K2B2S7 (C2/c): theory against experiment

Volume
- calculated, r²SCAN: 23.01 Å³/atom
- calculated, r2SCAN+rVV10: 22.1 Å³/atom
- expt.: 22.50 Å³/atom (diffraction)